Calculated properties

HSE06 hybrid DFT predicts that PdPt4Ni3 (I4/mmm) (+1.5% equibiaxial strain in (110), other strain components zero) has a density of states within about 0.2 eV of the Fermi level of 0.426 states/eV per atom, a spin polarisation near the Fermi level of -35.96 % and a largest spin moment on one atom of 1.418 μB.
r2SCAN+rVV10 predicts that C5FeO5 (C2/c) (+2.4% biaxial strain in the (100) plane) has a mean electron effective mass of 3.97 m_e.
HISS predicts that fluorite-type AuIn2 (shear strain of +5.4% between the [001] and [110] directions) has a shear stress of 1.135 GPa.
SevenNet-0 (machine-learned potential) predicts that VMo3 (Fm-3m) has a lowest optical phonon at the zone centre (negative if imaginary) of 60.70 cm⁻¹.
r2SCAN meta-GGA gives RbYO2 (P63/mmc) (at 10 GPa) a theoretical band gap of 4.42 eV.
DFT (PBEsol) predicts that Ag3AsO4 (R3c) (-1% strain applied along the [11-20] axis) has an energy relative to the unstrained cell of 0.161 meV/atom and a uniaxial stress, positive in tension of -0.276 GPa.
HSE06 hybrid DFT gives Mg2Pb3S3Se2 (Imm2) (at 2 GPa) a theoretical band gap of 0.96 eV.
GAM predicts that Ag2ZnSiO4 (C2/m) has a mean electron effective mass of 0.32 m_e.
HSE12s predicts that V2Ni (I4/mmm) has a density of states within about 0.2 eV of the Fermi level of 1.245 states/eV per atom and a mean Fermi velocity of 2.814 10⁵ m/s.
EAM (force field) gives TaMo7 (P4/mmm) (-2.4% strain applied along the [110] axis) an energy relative to the unstrained cell of 9.635 meV/atom and a uniaxial stress, positive in tension of -8.043 GPa.
DFT-LDA predicts that CaPdAuGa2 (I-4m2) (at 2.5 GPa) has a theoretical band gap of 0.00 eV.
DFT-LDA predicts that ordered GaSe0.75S0.25 (P63mc) (remark: doubtful: it includes the strain energy of another functional's geometry) has a formation energy of -0.58 eV/atom.
v2-sregTM predicts that CrGa (P213) (remark: not the ground state; doubtful) has a theoretical band gap of 0.00 eV.
r2SCAN meta-GGA gives BaNi3O4 (Cmmm) (remark: not the ground state) a theoretical band gap of 0.00 eV.
r2SCAN meta-GGA gives CsMg4PAs2 (P4/mmm) (remark: doubtful) a mean electron effective mass of 0.36 m_e.
HSE06+BSE predicts that YScO3 (Pnma) (+1.5% uniaxial strain along [100]) has a binding energy of the lowest direct exciton of 0.601 eV, an energy of the lowest bright exciton of 5.617 eV, an onset of strong absorption (10 per μm) of 5.519 eV, a reflectance at 589 nm of 13.23 % and a refractive index at 589 nm of 2.143.
DFT-LDA gives CoPt (P-3m1) (+1% equibiaxial strain in (0001), other strain components zero) a density of states within about 0.2 eV of the Fermi level of 0.758 states/eV per atom, a mean Fermi velocity of 4.643 10⁵ m/s, a spin polarisation near the Fermi level of -43.64 %, a largest spin moment on one atom of 1.838 μB and an orbital moment of the most magnetic element of 0.101 μB. When CoPt (P4/mmm) is measured, the ordered moment is 1.7 μB (for Co, on a powder).
rVV10 gives La3Te4 (R-3m) a density of states within about 0.2 eV of the Fermi level of 0.396 states/eV per atom, a shear modulus (Hill average) of 12.11 GPa, a Young's modulus (Hill average) of 32.03 GPa, an elastic constant C11 of 54.47 GPa, an elastic constant C12 of 19.78 GPa and an elastic constant C13 of 20.95 GPa.
rVV10 predicts that C6H14Cl4CoP2 (P21/c) has a volume of 11.4 Å³/atom.
PET-OMat-S (machine-learned potential) gives Ta8Sn (I4/mmm) a formation energy of -0.01 eV/atom.
evGW@r2SCAN gives Mg2SbAs3 (Cmc21) a theoretical band gap of 1.35 eV.
DFT (PBEsol) predicts that Fe6AlGe (P-6m2) ((0001)-layered antiferromagnetic order) has a density of states within about 0.2 eV of the Fermi level of 1.308 states/eV per atom, a largest spin moment on one atom of 1.552 μB and an energy relative to the ferromagnetic start of 99.80 meV per Fe atom.
PET-OMat-S (machine-learned potential) gives Heusler NbCo2Al (Fm-3m) (-1% strain applied along the [001] axis) a volume of 13.2 Å³/atom.
DFT (PBEsol) gives Sc2Cu2Ga (P4/mbm) (-1.2% strain applied along the [110] axis) a volume of 16.4 Å³/atom.
PET-OMat-S (machine-learned potential) predicts that SrPd2CdAl (I-4m2) (in the SrPd2GaAl lattice) has a shear modulus (Hill average) of 17.34 GPa, a Young's modulus (Hill average) of 48.93 GPa, an elastic constant C11 of 101.8 GPa, an elastic constant C12 of 76.25 GPa, an elastic constant C13 of 91.91 GPa and an elastic constant C33 of 132.2 GPa.
DFT (PBEsol) gives LaPtPb2Si (I4mm) (-1.2% uniaxial strain along [110]) a density of states within about 0.2 eV of the Fermi level of 0.327 states/eV per atom, an energy relative to the unstrained cell of 0.817 meV/atom and a uniaxial stress, positive in tension of -0.970 GPa.
SevenNet-0 (machine-learned potential) gives SnSb3 (R-3m) a bulk modulus of 32 GPa.
DFT (PBEsol) gives LiSn2Cl5 (P1) (+3% equibiaxial strain in (001), other strain components zero) a mean electron effective mass of 0.90 m_e.
HSE06 hybrid DFT gives PtBiSe (Pmn21) a density of states within about 0.2 eV of the Fermi level of 0.439 states/eV per atom.
r2SCAN meta-GGA predicts that Li6H2ClF3 (Cm) has a theoretical band gap of 5.16 eV.
DFT (PBEsol) predicts that AgCuBi2O2Se2 (P-4m2) (remark: doubtful: the gap is so narrow that the bands may be inverted) has a mean electron effective mass of 0.15 m_e.
DFT (PBEsol) predicts that Sb2Ga3As5 (Imm2) has a theoretical smallest direct gap of 0.861 eV.